First-principles data

formula	symmetry	system	functional	remark	result	experiment
Ba2As (barium arsenide)	Fm-3m	(1 1 0) slab, 8.2 Å thick	r2SCAN+SOC	-	WF 2.4 eV	-
Rh-Co-Zn-Ga compound RhCoZnGa	F-43m	neutral gallium-on-rhodium antisite, simulation box of 32 atoms	r2SCAN+rVV10	-	D(E) averaged from about 0.4 eV below to about 0.4 eV above EF 0.375 states/eV per atom	-
W3TaSSe7	Cm	neutral tungsten vacancy (next to 2 S and 4 Se), simulation box of 24 atoms	r2SCAN+D3(BJ)	doubtful: the average over energy may be far from the value at the Fermi level itself, and can even change the other way	D(E) averaged from about 0.4 eV below to about 0.4 eV above EF 0.364 states/eV per atom	-
LaPt3Au	Imm2	-	r2SCAN meta-GGA	-	D(E) averaged from about 0.4 eV below to about 0.4 eV above EF 0.799 states/eV per atom; ω_max(Γ) of the simulation cell 191.3 cm-1	-
Ba8ZnGa2	C2/m	(110) surface, 11.0 Å film	GGA-PBEsol	-	WF 2.4 eV	-
Pt2Cu3Al2	R3m	neutral Al vacancy (next to 6 Al and 6 Cu), 28-atom cell, from the pure elements	SevenNet-0 (machine-learned potential)	-	defect formation energy 0.8 eV	-
CoGa5	I4/mcm	neutral B interstitial, 24-atom cell, Co-rich	HSE06 hybrid DFT	doubtful: it includes the strain energy of another functional's geometry	defect formation energy 1.5 eV	-
Y-Ru-Ga compound Y5Ru2Ga	Fmmm	gallium-site indium, 1 in every 4 substituted	N12	-	D(E) averaged from about 0.4 eV below to about 0.4 eV above EF 0.809 states/eV per atom	-
Zr-Ag compound ZrAg4	C2/m	-	GGA-PBEsol	doubtful: it relaxed to a cell whose proportions differ from the given one's by over 8%	average volume per atom 18 Å^3/atom	-
LaScO3 (lanthanum scandium oxide)	P21/m	-	r2SCAN+rVV10	-	computed band gap Eg 4.2 eV	LaScO3 (Pnma): band gap 6.0 eV (onset of optical conductivity)
Ti5RuFe4	P4/mmm	-	HSE06 hybrid DFT	-	D(E) averaged from about 0.4 eV below to about 0.4 eV above EF 0.147 states/eV per atom	-
Ba-Sr-Ca compound Ba2SrCa	R3m	(11-20) slab, 8.3 Å thick	r2SCAN meta-GGA	doubtful: the cells may differ in a second way, such as a distortion that only some of them made, so their differences needn't come from the stated change	D(E) averaged from about 0.2 eV below to about 0.2 eV above EF 1.467 states/eV per atom	-
Fe-Co compound FeCo4	I4/m	(1 1 0) slab, 4.4 Å thick	GGA-PBEsol	-	E_surf 2.9 J m-2	-
β-LiPb	Pm-3m	neutral Pb-on-Li antisite, 32-atom cell	GGA-PBEsol	-	D(E) averaged from about 0.4 eV below to about 0.4 eV above EF 0.338 states/eV per atom	-
AuNbS3	Cmcm	neutral S interstitial, 30-atom cell	r2SCAN meta-GGA	-	D(E) averaged from about 0.4 eV below to about 0.4 eV above EF 0.207 states/eV per atom	-
CsO3 (cesium oxide)	P21/c	(1 0 0) slab, 11.6 Å thick	HSE06 hybrid DFT	doubtful: the cells may differ in a second way, such as a distortion that only some of them made, so their differences needn't come from the stated change	computed band gap Eg 0.6 eV	-
ZrSnSe4	-	sheet	r2SCAN meta-GGA	-	computed widest DOS gap near the Fermi level EF 1.158 eV; computed HOMO-LUMO gap 1.158 eV	-
ZrFeSb (zirconium iron antimonide)	P63mc	-	PET-OMat-S (machine-learned potential)	-	C44 67.67 GPa; Poisson's ratio (Voigt–Reuss–Hill average) 0.288; polycrystalline longitudinal sound velocity 5.015 km s⁻¹; aggregate shear-wave velocity VS 2.735 km s⁻¹; Debye temperature derived from elastic moduli 342.7 K	-
Cu2HgSiSe2Te2	Fmm2	(110) surface, 5.9 Å film	DFT-LDA	-	electron affinity (EA) 5.1 eV	-
Ti8CN4	R-3m	neutral Ti vacancy (3-fold site), 26-atom cell, from the pure elements	DFT-LDA	doubtful: it includes the strain energy of another functional's geometry	defect formation energy 3.4 eV	-
InFeF3 (indium iron fluoride)	Pm-3m	-	GGA-PBEsol	-	D(E) averaged from about 0.4 eV below to about 0.4 eV above EF 0.669 states/eV per atom; spin polarisation in the vicinity of the Fermi level -99.98 %; largest single-site spin moment (m_max) 3.535 μ_B	-
Rh-In compound Rh5In6	Immm	-	HISS	-	D(E) averaged from about 0.4 eV below to about 0.4 eV above EF 0.282 states/eV per atom	-
CaSn3Se4	Pm-3m	-	PET-MAD-S 1.6 (machine-learned potential)	-	enthalpy of formation -0.9 eV per atom	-
Sr3SiCl2	Immm	-	HISS	doubtful	electron band mass 0.40 m_0	-
ReTe2 (rhenium telluride)	-	(001)-oriented film, ~13 Å thick	r2SCAN+rVV10	-	computed band gap Eg 0.0 eV	-
SeO2	P212121	In substituting for Se, 1 in 8	DD-r2SCANH	-	computed HOMO-LUMO gap 2.710 eV; total magnetization of the cell 1 μ_B; largest single-site spin moment (m_max) 0.251 μ_B	-
low-temperature orthorhombic CuLa2O4	-	oxygen-site fluorine (6-fold site), 1 in every 16 substituted	HSE06 hybrid DFT	-	energy of substitution -1.1 eV	-
glaserite-type LuRb3P2O8	-	neutral phosphorus vacancy, simulation box of 42 atoms	DD-RSH-CAM	doubtful	computed widest DOS gap near the Fermi level EF 4.562 eV	-
TlLiSSe	C2	-	HSE06 hybrid DFT	-	computed widest DOS gap near the Fermi level EF 1.855 eV; computed HOMO-LUMO gap 1.855 eV	-
La-Ga compound La9Ga4	I4/m	-	SevenNet-l3i5 (machine-learned potential)	without LO-TO splitting	ω_max(Γ) 133 cm-1	-
CdSe (cadmium selenide)	Pmmn	-	HISS	-	computed Eg^dir 1.935 eV	CdSe (P63mc): band gap 1.7 eV (bulk)
Hf2AuSi2	P4/mbm	-	MACE-MPA-0 (machine-learned potential)	-	compression modulus 135 GPa	-